Simulation summary

formula, symmetry, system, functional, remark, result, experimental value
MgBe2S3, Cc, -, DFT-LDA, doubtful: it includes the strain energy of another functional's geometry, formation energy -1.3 eV/atom, -
MgCu2SnSe3Te, Cm, -, sX-LDA, -, computed lowest direct band-gap energy E_dir 1.015 eV, -
tetragonal SrZrAu₂, No. 123, fixed SrZrPt₂ cell, HSE, -, computed band-gap energy 0.0 eV, -
Hf2TiS3Se2Te, Cm, -, r2SCAN+SOC, -, density of electronic states g(E) within roughly 0.4 eV on either side of the Fermi level 0.285 states/eV per atom, -
Rb2CaZnF6, Fm-3m, -, r²SCAN, doubtful, orientationally averaged effective hole mass (harmonic average) 2.132 m_0, -
hexagonal MoP, -, "+2.4% strain along [1-100], no Poisson relaxation", DFT-LDA, without LO-TO splitting, ω_max(Γ) 411 cm-1, "unstrained MoP (P-6m2): highest zone-centre phonon 409 cm⁻¹ (single crystal, Raman at room temperature)"
PtSe, R3m, +2% biaxial strain in the (0001) plane, r2SCAN+SOC, -, V/N 20 A^3/atom, -
L12 FePd₃, No. 221, -, r²SCAN, -, V/N 14 A^3/atom, -
AgZn3InS5, P1, at 3 GPa, DSH, -, computed lowest direct band-gap energy E_dir 3.091 eV, -
orthorhombic Ba₆Sr₂MgCa₃, No. 44, +1.5% axial strain in the [100] direction, r²SCAN, -, lowest optical phonon frequency at Γ (imaginary shown as negative) 20.81 cm-1, -
orthorhombic CsAuZnTe₂, No. 67, -, sX-LDA, -, computed lowest direct band-gap energy E_dir 2.562 eV, -
rhombohedral MgPbSSe, No. 160, -, GGA-PBEsol, -, bulk modulus 63 GPa, -
orthorhombic ordered ZrTe₀.₅S₀.₅, No. 26, -, r²SCAN, -, V/N 23 A^3/atom, -
tetragonal AgAuZnCl₄, No. 82, -, TM, doubtful: it relaxed to a cell whose proportions differ from the given one's by over 8%, V/N 23 A^3/atom, -
monoclinic AgCdI₃, No. 12, -, PBEsol+D3(BJ), -, V/N 31 A^3/atom, -
Ni2B, C2/m, -, SevenNet-0 (machine-learned potential), -, polycrystalline shear modulus in the Voigt-Reuss-Hill approximation 67.15 GPa; polycrystalline Young's modulus (Hill) 183.0 GPa; Hill-averaged Poisson ratio 0.363; vL (polycrystal) 6.237 km s⁻¹; polycrystalline shear wave velocity 2.896 km s⁻¹; Debye temperature (elastic) 469.2 K, -
Mg2Cd3S5, R3m, +1.5% biaxial strain in the (0001) plane, r²SCAN, -, energy relative to the unstrained structure 3.482 meV per atom; mean in-plane stress (negative in compression) 1.515 GPa, -
tetragonal BeCu₂SiTe₄, No. 82, -, r²SCAN, -, effective mass of electrons 0.24 m_0, -
hexagonal Si₂CGe, No. 186, "-2.25% equibiaxial strain in (0001), other strain components zero", GGA-PBEsol, -, electrical resistivity at 300 K 42 μΩ-cm, -
orthorhombic AlGaSbBi, No. 24, -, HSE, -, formation energy -0.1 eV/atom, -
alpha-SeO₂, -, under +0.75% shear between [110] and [001], HISS, -, computed band-gap energy 5.9 eV, -
orthorhombic MgSiPAs, No. 24, -, GGA-PBEsol, -, effective mass of electrons 0.34 m_0, -
tetragonal KNa₂BN₂, No. 139, -, MS1, -, formation energy -0.6 eV/atom, -
cubic NbO, No. 221, +1% axial strain in the [111] direction, PET-MAD-S 1.6 (machine-learned potential), -, energy relative to the unstrained structure 0.908 meV per atom; tension-positive uniaxial stress 2.240 GPa, -
tetragonal ordered AlAs₀.₅P₀.₂₅Sb₀.₂₅, No. 82, -, HISS+SOC, -, computed band-gap energy 1.8 eV, -
reidite (ZrSiO₄), No. 88, -, DFT-LDA, -, V/N 10 A^3/atom, volume 10.09 Å³/atom (diffraction)
LaMgNi2Ga2, P-3m1, -, GGA-PBEsol, without LO-TO splitting, ω_max(Γ) 306 cm-1, -
triclinic Sb₂SnSe₅, No. 1, "-2.4% equibiaxial strain in (001), other strain components zero", DFT-LDA, -, computed lowest direct band-gap energy E_dir 1.206 eV, -
CrVO4-type InPO₄, -, -, GW (G0W0 from PBEsol), -, computed lowest direct band-gap energy E_dir 5.246 eV, -
tetragonal ordered PbSe₀.₅Te₀.₅, No. 129, "+2.4% equibiaxial strain in (001), other strain components zero", HSE, -, lowest optical phonon frequency at Γ (imaginary shown as negative) -62.24 cm-1, -
trigonal MoVRuC, No. 164, -, r2SCAN+SOC, -, formation energy -0.2 eV/atom, -
KRbNaInF6, F-43m, -, GGA-PBEsol, -, bulk modulus 42 GPa, -